{"formula": "HfZrO₄", "sg": "No. 115", "xc": "DFT-LDA", "direction-averaged optical dielectric constant": 5.279, "mean long-wavelength refractive index": 2.298, "double refraction (n_e − n_o)": -0.130}
{"formula": "Al2CO", "sg": "P-6m2", "xc": "DFT-LDA", "direction-averaged optical dielectric constant": 5.280, "mean long-wavelength refractive index": 2.298, "lowest zone-center optical phonon frequency (negative if imaginary) [cm-1]": 311.9, "experimental value": "Al2CO (hexagonal, P63mc): refractive index 2.16 (at 589 nm, along c)"}
{"formula": "Ba₂ZrPbO₆", "sg": "No. 87", "xc": "AM05", "direction-averaged optical dielectric constant": 5.251, "mean long-wavelength refractive index": 2.292, "double refraction (n_e − n_o)": 0.025}
{"formula": "soda niter (NaNO₃)", "xc": "DFT-LDA", "direction-averaged optical dielectric constant": 2.314, "mean long-wavelength refractive index": 1.521, "double refraction (n_e − n_o)": -0.232, "experimental value": "refractive index 1.5 (nitratine, at 589 nm, mean refractive index), size of the birefringence 0.248 (nitratite, at 589 nm)"}
{"formula": "wurtzite AlN", "sg": "No. 186", "xc": "GGA-PBE", "direction-averaged optical dielectric constant": 4.522, "experimental value": "electronic permittivity 4.6"}
{"formula": "zinc-blende CuCl", "sg": "No. 216", "xc": "GGA-PBEsol", "remark": "doubtful", "direction-averaged optical dielectric constant": 5.702, "mean long-wavelength refractive index": 2.388, "experimental value": "electronic permittivity 3.7, refractive index 1.93 (cubic)"}
{"formula": "1T-SnS₂", "case": "+2.4% isotropic strain within the (0001) plane", "xc": "PBE+D3(BJ)", "remark": "doubtful", "direction-averaged optical dielectric constant": 8.579, "experimental value": "unstrained SnS2 (P-3m1): electronic permittivity 7.6 (in the basal plane, infrared reflectivity)"}
{"formula": "rutile GeO2", "sg": "P42/mnm", "case": "-3% biaxial strain in the (001) plane", "xc": "GGA-PBEsol", "direction-averaged optical dielectric constant": 4.587, "mean long-wavelength refractive index": 2.142, "experimental value": "unstrained GeO2 (P42/mnm): electronic permittivity 4.4 (along c); unstrained GeO2 (tetragonal, rutile, P42/mnm): refractive index 2.05"}
{"formula": "SnF₂", "sg": "No. 92", "case": "+1% isotropic strain within the (110) plane", "xc": "r2SCAN meta-GGA", "direction-averaged optical dielectric constant": 3.030, "mean long-wavelength refractive index": 1.741}
{"formula": "LiScBi₂O₇", "sg": "No. 5", "xc": "GGA-PBE", "remark": "doubtful", "direction-averaged optical dielectric constant": 6.579, "mean long-wavelength refractive index": 2.565}
{"formula": "Sc₃InAl₂N₆", "sg": "No. 8", "xc": "r²SCAN+D3(BJ)", "direction-averaged optical dielectric constant": 7.510, "mean long-wavelength refractive index": 2.740}
{"formula": "tetragonal BaTiO₃", "sg": "No. 99", "xc": "GGA-PBEsol", "direction-averaged optical dielectric constant": 6.370, "mean long-wavelength refractive index": 2.524, "double refraction (n_e − n_o)": -0.102, "experimental value": "electronic permittivity 5.76 (square of refractive index), refractive index 2.4 (perovskite), size of the birefringence 0.097 (single crystal, at 450 nm)"}
{"formula": "wurtzite AlSb", "sg": "P63mc", "case": "+2% biaxial strain in the (10-10) plane, other dimensions held", "xc": "GGA-PBE", "remark": "doubtful", "direction-averaged optical dielectric constant": 12.31, "experimental value": "unstrained AlSb (cubic, F-43m): electronic permittivity 10.24"}
{"formula": "K2PdC2", "sg": "P-3m1", "case": "-1.5% biaxial strain in the (10-10) plane", "xc": "GGA-PBEsol", "remark": "doubtful", "direction-averaged optical dielectric constant": 6.083, "mean long-wavelength refractive index": 2.466}
{"formula": "InAlN₂", "sg": "No. 156", "case": "uniaxial strain ε = -0.75% along [0001]", "xc": "DFT-LDA", "remark": "doubtful", "direction-averaged optical dielectric constant": 6.178}
{"formula": "Na₃Cl₂Br", "sg": "No. 187", "xc": "PBE+D3(BJ)", "direction-averaged optical dielectric constant": 2.653}